Simulation summary

L10 AuCu by DFT-r2SCAN (remark: doubtful: the k-mesh, or the interpolation on it, may be too coarse) → unit-cell parameter a 2.854 Å, unit-cell parameter c 3.567 Å [experiment: a = 2.8, c = 3.67 Å (diffraction)]
Pd2Ti [No. 139], substitutional In impurity at the Ti site (In_Ti), 1/9 substitution by DFT-r2SCAN → unit-cell parameter a 3.249 Å, unit-cell parameter c 8.738 Å, mean dopant–neighbour distance over the 14 closest atoms 2.925 Å, relative change in volume per atom 1.008 %